{"compound": "BiCd2O6As", "space_group": "Cmc21, #36", "method": "HSE", "calculated band gap [eV]": 3.70}
{"compound": "Sr2FeO4", "space_group": "I4/mmm", "method": "r2SCAN, with independent particles", "film's extinction coefficient k at 365 nm": 1.25, "film's refractive index n at 365 nm": 1.54}
{"compound": "MgSb2Se4", "space_group": "C2/m, #12", "method": "r2SCAN+rVV10", "Debye mean of the sound speeds [km/s]": 1.58, "highest sound speed in any direction [km/s]": 4.09, "lowest sound speed in any direction [km/s]": 0.63, "acoustic impedance of a polycrystal [MRayl]": 15.0, "least lattice thermal conductivity at 300 K by Cahill's model [W/(m K)]": 0.36}
{"compound": "InCu2BS4", "space_group": "I-4, #82", "method": "r²SCAN", "energy of formation [eV per atom]": -0.52}
{"compound": "Sc3Te2S2", "space_group": "C2/m, #12", "method": "the Boltzmann equation for a metal (on r2SCAN's electron-phonon coupling, with PBEsol's spin-orbit correction)", "mean free path of electrons at 300 K in r2SCAN, with any correction for spin-orbit coupling [nm]": 8.0, "phonon-limited resistivity at 300 K in r2SCAN, with any correction for spin-orbit coupling [μΩ cm]": 42.59, "resistivity at 300 K of a square wire 8 nm wide in r2SCAN, with any correction for spin-orbit coupling [μΩ cm]": 50.7, "Drude lifetime of the electrons at 300 K in r2SCAN, with any correction for spin-orbit coupling [fs]": 15.0, "ratio of the highest to the lowest resistivity by direction": 2.08, "phonon-limited resistivity at 300 K along the best direction [μΩ cm]": 30.40}
{"compound": "CdHgPCl(110) surface", "space_group": "Pna21, #33", "method": "r2SCAN+rVV10", "surface energy [J/m²]": 0.45}
{"compound": "Sn3Ca2O8", "space_group": "P63mc, #186", "system": "temperature: 300", "method": "Boltzmann equation in PET-MAD, on a structure that the potential relaxed and DFT didn't", "mean lattice thermal conductivity at 300 K by the Boltzmann equation in a learned potential [W/(m K)]": 5.79, "lattice thermal conductivity in its best direction at 300 K by the Boltzmann equation in a learned potential [W/(m K)]": 7.04, "lattice thermal conductivity in its worst direction at 300 K by the Boltzmann equation in a learned potential [W/(m K)]": 3.28, "ratio of the best direction's lattice thermal conductivity to the worst's at 300 K by the Boltzmann equation in a learned potential": 2.15, "mean lattice thermal conductivity with one isotope of each element at 300 K by the Boltzmann equation in a learned potential [W/(m K)]": 5.91, "mean width of the phonons, as a share of their frequency, at 300 K by the Boltzmann equation in a learned potential [%]": 1.57}
{"compound": "Cu2MgY2", "space_group": "P4/mbm, #127", "method": "anisotropic Eliashberg theory in r2SCAN", "superconducting temperature by anisotropic Eliashberg theory in r2SCAN, with any correction for spin-orbit coupling [K]": 3.3}
{"compound": "Y4SbTe3", "space_group": "Pm-3m", "method": "Meep, on r2SCAN", "wire-grid extinction ratio at 365 nm [dB]": 14.8, "wire-grid transmittance at 365 nm [%]": 72}
{"compound": "HgGa4Sb4Te", "space_group": "R3m", "system": "temperature: 300", "method": "Boltzmann equation in PET-MAD, on a structure that the potential relaxed and DFT didn't", "share of the lattice thermal conductivity that is tunnelling between modes at 300 K by the Boltzmann equation in a learned potential [%]": 2.27, "share of the heat-carrying phonons' scattering that is by four-phonon collisions at 300 K by the Boltzmann equation in a learned potential [%]": 19.8, "free path beyond which half of the heat is carried at 300 K by the Boltzmann equation in a learned potential [nm]": 37.5, "lattice thermal conductivity along a at 300 K by the Boltzmann equation in a learned potential [W/(m K)]": 5.36, "lattice thermal conductivity along b at 300 K by the Boltzmann equation in a learned potential [W/(m K)]": 5.36, "lattice thermal conductivity along c at 300 K by the Boltzmann equation in a learned potential [W/(m K)]": 2.01}
{"compound": "Mn3Ni2O8", "space_group": "C2/m, #12", "method": "HSE", "remark": "without scattering by spins", "lattice thermal conductivity along a at 300 K by the Boltzmann equation in HSE06 [W/(m K)]": 16.24, "lattice thermal conductivity along b at 300 K by the Boltzmann equation in HSE06 [W/(m K)]": 29.40, "lattice thermal conductivity along c at 300 K by the Boltzmann equation in HSE06 [W/(m K)]": 30.91, "mean lattice thermal conductivity with one isotope of each element at 300 K by the Boltzmann equation in HSE06 [W/(m K)]": 26.03, "lattice thermal conductivity in its best direction at 300 K by the Boltzmann equation in HSE06 [W/(m K)]": 31.55}
{"compound": "benitoite-type SnBaSi3O9(11-20) surface", "method": "r²SCAN", "surface energy [J/m²]": 1.58}
{"compound": "AgCuHgSiS4", "space_group": "I-4", "system": "(001) surface", "method": "r²SCAN", "remark": "may be polar", "surface energy [J/m²]": 1.05}
{"compound": "Al2Co15Ce2", "space_group": "R-3m, #166", "method": "r²SCAN", "net moment [μB per atom]": 1.14}
{"compound": "YSbS3", "space_group": "P21/m, #11", "method": "Boltzmann equation in r2SCAN+D4", "share of the lattice thermal conductivity that is tunnelling between modes at 300 K by the Boltzmann equation in r2SCAN [%]": 6.81, "mean lattice thermal conductivity at 300 K by the Boltzmann equation in r2SCAN [W/(m K)]": 2.72, "mean width of the phonons, as a share of their frequency, in r2SCAN with dispersion forces at 300 K [%]": 2.5}
{"compound": "AlNi4Mg3Y16", "space_group": "R3m, #160", "method": "r²SCAN", "remark": "the magnetic order is undecided", "net moment [μB per atom]": 0.04}
{"compound": "Rh3Zr2Li", "space_group": "P-3m1, #164", "method": "r²SCAN", "resistivity at 300 K of a square wire 8 nm wide in r2SCAN, with any correction for spin-orbit coupling [μΩ cm]": 31.6, "Drude lifetime of the electrons at 300 K in r2SCAN, with any correction for spin-orbit coupling [fs]": 26.1, "phonon-limited resistivity at 77 K by Ziman's formula in r2SCAN, with any correction for spin-orbit coupling [μΩ cm]": 1.79, "plasma energy in r2SCAN, with any correction for spin-orbit coupling [eV]": 4.24, "rise of the phonon-limited resistivity with temperature at 300 K in r2SCAN, with any correction for spin-orbit coupling [% per K]": 0.358, "ratio of the highest to the lowest resistivity by direction": 1.03}
{"compound": "HfRbF5", "space_group": "P21/c, #14", "method": "r2SCAN+rVV10", "net moment [μB per atom]": 0.00}
{"compound": "MoTa3(001) surface", "space_group": "Immm, #71", "method": "r²SCAN", "surface energy [J/m²]": 2.82}
{"compound": "Al2SiS(211) surface", "space_group": "I-42d, #122", "method": "r²SCAN", "surface energy [J/m²]": 0.89}
{"compound": "Ag4SiO4", "space_group": "P42/n, #86", "method": "GGA-PBEsol", "energy of formation [eV per atom]": -0.97}
{"compound": "AgYTe2", "space_group": "P-421m, #113", "system": "temperature: 300", "method": "HSE", "lattice thermal conductivity along c at 300 K by the Boltzmann equation in HSE06 [W/(m K)]": 1.12}
{"compound": "double perovskite WMnBa2O6", "method": "HSE", "highest vibration at Γ, without the longitudinal shift, in HSE06 [cm⁻¹]": 835, "strength of the strongest infrared line in HSE06 [km/mol per formula unit]": 3631, "strength per volume of all the infrared lines in HSE06 [km/mol per Å³]": 78.78, "share of the strongest infrared line in the strength of all, in HSE06 [%]": 33, "expt.": "highest zone-centre phonon = 810 cm⁻¹ (powder, Raman)"}
{"compound": "kagome FeSn", "space_group": "P6/mmm", "method": "phonons alone in PBEsol, with the spins held in order, at 300 K", "phonon-limited mean free path of electrons at 300 K [nm]": 5.3, "phonon-limited resistivity at 300 K [μΩ cm]": 29.66, "expt.": "resistivity = 75 μΩ cm (single crystal, along c, 295 K, low end of the abstract's range over current directions)"}